DFT results

At the SevenNet-l3i5 (machine-learned potential) level, ordered Mg0.8Zn0.2Se (I-4m2, no. 119) shows a VRH shear modulus G of 18.08 GPa, a Young's modulus (Voigt–Reuss–Hill average) of 47.93 GPa, an elastic tensor component C11 of 74.78 GPa, an elastic tensor component C12 of 23.32 GPa, an elastic tensor component C13 of 38.56 GPa and an elastic tensor component C33 of 61.09 GPa.
At the hybrid DFT (HSE06) level, ScV2N (Cmmm, no. 65) shows a bulk modulus B of 169 GPa.
At the r2SCAN+D3(BJ) level, WSSe (P-6m2, no. 187) (applied [1-100]–[0001] shear of +3.6%) shows a wavenumber of the lowest-lying optical phonon at the Brillouin zone centre (negative if imaginary) of 21.17 cm⁻¹.
According to DFT (r2SCAN), CaRuO3 (Cmcm) has an E_form of -2.0 eV per atom.
According to DFT (r2SCAN), CsRb3AuICl2 (Pm, no. 6) (remark: doubtful) has a conduction-band effective mass of 0.79 m₀.
At the DFT (r2SCAN) level, Ti3Au2NiInAl2 (Amm2, no. 38) shows an E_form of -0.5 eV per atom.
According to PET-OMat-S (machine-learned potential), Rb2PtSe2 (Immm, no. 71) (biaxially strained by +3.6% in the (100) plane, cell otherwise fixed) has an E_strained − E_unstrained of 11.98 meV atom⁻¹ and a half-trace of the in-plane stress tensor (compression negative) of 1.608 GPa.
According to hybrid DFT (HSE06), Ga2Al4P3As3 (P-4m2, no. 115) has a calculated direct band gap of 2.108 eV.
According to DFT-PBEsol, pyrite-type GeN2 (at 20 GPa) has a wavenumber of the lowest-lying optical phonon at the Brillouin zone centre (negative if imaginary) of 229.9 cm⁻¹, a ⟨ε∞⟩ of 6.784, a n∞ (orientational average) of 2.604 and a Δn (ne − no) of 0.000.
At the SevenNet-0 (machine-learned potential) level, Nb6CN2 (P-31m, no. 162) shows a VRH shear modulus G of 66.76 GPa, a Young's modulus (Voigt–Reuss–Hill average) of 184.2 GPa, an elastic tensor component C11 of 341.2 GPa, an elastic tensor component C12 of 214.2 GPa, an elastic tensor component C13 of 214.4 GPa and an elastic tensor component C33 of 331.5 GPa.
According to DFT (LDA), GeGaAsS (P3m1, no. 156) has an E_form of -0.4 eV per atom.
Measurements on Li2Te (Fm-3m) find a volume of 22.93 Å³/atom (diffraction). At the DFT (r2SCAN) level, antifluorite Li2Te (Fm-3m, no. 225) shows a V/N of 23 Å³/atom.
According to AM05, L10 FePt (uniaxial strain ε = +3% along [100]) (remark: without LO-TO splitting) has an ω_max(Γ) of 233 cm⁻¹.
At the DFT (r2SCAN) level, YGaAl2N4 (Pmm2) (remark: without LO-TO splitting) shows an ω_max(Γ) of 722 cm⁻¹.
At the rVV10 level, H (Pa-3, no. 205) (at 2 GPa) (remark: doubtful: two programs disagree under rVV10) shows a V/N of 7 Å³/atom.
At the PET-MAD-S 1.6 (machine-learned potential) level, Li2RaGeSe4 (I-42m, no. 121) shows an elastic tensor component C44 of 17.08 GPa, a Poisson's ratio from the Hill-averaged bulk and shear moduli of 0.328, a longitudinal sound velocity vl (polycrystalline) of 3.568 km/s, a transverse sound velocity vt of the polycrystalline aggregate of 1.804 km/s and a Debye characteristic temperature from elastic data of 199.6 K.
According to hybrid DFT (HSE06), TaNiCu (P-6m2, no. 187) (remark: without LO-TO splitting) has an ω_max(Γ) of 274 cm⁻¹.
According to hybrid DFT (HSE06), MgHg6Se5Te2 (R3m, no. 160) ((0001)-plane biaxial strain: -0.8%) has a V/N of 30 Å³/atom.
In the lab, unstrained AlP (zincblende, F-43m) shows a smallest direct gap of 3.62 eV (298 K). At the RS-DDH level, AlP (P42/mnm) (-3% biaxial strain in the (100) plane) shows a calculated direct band gap of 2.984 eV.
According to DFT (r2SCAN), CoNi5 (P-62m, no. 189) (lattice fixed to that of CoPd5) (remark: doubtful: the result may have an error that comes from the set-up or the analysis) has a wavenumber of the lowest-lying optical phonon at the Brillouin zone centre (negative if imaginary) of -493.5 cm⁻¹.
According to DFT (r2SCAN), BaSrGa2Al2 (P4mm) has a phonon contribution to the basal-plane electrical resistivity at 300 K of 25.74 μΩ-cm, a phonon resistivity ρph parallel to c at T = 300 K of 298.1 μΩ-cm, an e-ph coupling constant of 0.210 and an electronic MFP λe (T = 300 K) of 14.57 nm.
According to DFT-PBEsol, ordered Mg0.4Cd0.6S0.8Se0.2 (Imm2, no. 44) has a wavenumber of the lowest-lying optical phonon at the Brillouin zone centre (negative if imaginary) of 38.66 cm⁻¹, a ⟨ε∞⟩ of 5.483 and a n∞ (orientational average) of 2.341.
At the hybrid DFT (HSE06) level, SrPdCuGe2 (I-4m2) shows an elastic tensor component C33 of 124.0 GPa, an elastic tensor component C44 of 40.78 GPa, a Poisson's ratio from the Hill-averaged bulk and shear moduli of 0.301, a longitudinal sound velocity vl (polycrystalline) of 4.350 km/s, a transverse sound velocity vt of the polycrystalline aggregate of 2.319 km/s and a Debye characteristic temperature from elastic data of 287.3 K.
In the lab, unstrained TiPd3 (Pm-3m) shows a volume of 13.94 Å³/atom (diffraction). According to SevenNet-l3i5 (machine-learned potential), L12 TiPd3 (Pm-3m, no. 221) ((111)-plane biaxial strain: +0.75%) has a V/N of 15 Å³/atom.